Computed values

L21 ScCo2Sn | LDA | electronic DOS in a window of about ±0.2 eV centered on the Fermi energy: 0.495 states/eV per atom | mean Fermi velocity ⟨vF⟩: 3.419 10⁵ m/s | spin polarization around the Fermi energy: 49.94 % | maximum local spin moment: 0.589 Bohr magnetons; vs experimental value: ordered moment = 0.55 μB (for Co, magnetization at 5 K)
NbCu2Al (space group P63/mmc) | HSE06 | calculated band gap: 0.00 eV